First-principles data

Formula & Space group & System & measured & Method & Remark & Result \\
\hline
TiWO$_{4}$ & Pnc2 & neutral W-site vacancy, 24-atom supercell, elemental reference states & - & r2SCAN & doubtful: it includes the strain energy of another functional's geometry & formation energy -0.51 eV \\
D019 GaFe$_{3}$ & - & (0001) surface plane, 6.2 Å slab & - & PBE & - & magnetic moment 1.66 μ_B/atom \\
ordered AlP$_{0.5}$As$_{0.5}$ & R3m & - & - & MACE-MPA-0 (machine-learned potential) & - & isotropic shear modulus μ (Hill approximation) 39.02 GPa; VRH-averaged elastic modulus E 102.4 GPa; single-crystal elastic constant C11 152.0 GPa; single-crystal elastic constant C12 64.47 GPa; single-crystal elastic constant C13 55.80 GPa; single-crystal elastic constant C33 162.4 GPa \\
copper & Fm-3m & (110) surface plane, 6.3 Å slab & Cu (Fm-3m): mean surface energy = 1.72 J/m² (solid at melting point) & EAM (force field) & - & γ$_{surf}$ 1.41 J/m2 \\
Fe$_{2}$CaPAs & I4mm & (100) surface plane, 7.8 Å slab & - & r2SCAN & doubtful: it includes the strain energy of another functional's geometry & γ$_{surf}$ 1.79 J/m2 \\
SnIn$_{3}$Au$_{2}$ & R3m & neutral Au-site vacancy (next to 7 In and 1 Sn), 24-atom supercell, elemental reference states & - & PBE+D3 & doubtful: it includes the strain energy of another functional's geometry & formation energy 0.82 eV \\
rhodochrosite (MnCO3) & R-3c & neutral C vacancy, 40-atom cell & - & r2SCAN & - & total spin magnetic moment of the cell 2 μ_B; maximum site-projected spin moment 4.268 μ_B \\
gallium(II) selenide & P6$_{3}$/mmc & - & GaSe (P-6m2): volume = 24.14 Å³/atom (diffraction) & PBE & - & volume 21.5 A^3/atom \\
hcp Cd & P63/mmc & - & - & r2SCAN+rVV10 & doubtful & D(E) averaged from about 0.2 eV below to about 0.2 eV above E$_{F}$ 0.247 states/eV per atom; Fermi velocity averaged over the Fermi surface 13.26 10⁵ m/s \\
NiCoFe$_{2}$ & P4/mmm & (110) surface plane, 6.1 Å slab & - & WC & - & magnetic moment 2.03 μ_B/atom \\
Sn2SiGe & Imm2 & - & - & revPBE & - & computed band gap 0.00 eV \\
Ca4Al6O13 & I-43m & neutral Ca vacancy, 46-atom cell & - & PBE & - & average outward breathing displacement of the defect's nearest neighbours 0.215 Å; largest host-atom relaxation distance 0.587 Å \\
GaAlN2 & R-3m & - & - & PBE & doubtful: it includes the strain energy of another functional's geometry & E$_{f}$ -0.61 eV/atom \\
In$_{3}$Se$_{2}$S & Cm & - & - & PBE+D3(BJ) & - & hole conductivity effective mass (directional harmonic mean) 0.147 m₀ \\
AuGa2 & Fm-3m & (111) surface, 10.7 Å film & bulk AuGa2 (CaF2 type, Fm-3m): band gap = 0 eV (a metal, no gap) & PBE+D3(BJ) & - & computed band gap 0.00 eV \\
HgIn2 & I4/mmm & Cd substituting for In, 25% Cd & - & PBEsol & - & D(E) averaged from about 0.4 eV below to about 0.4 eV above E$_{F}$ 0.392 states/eV per atom \\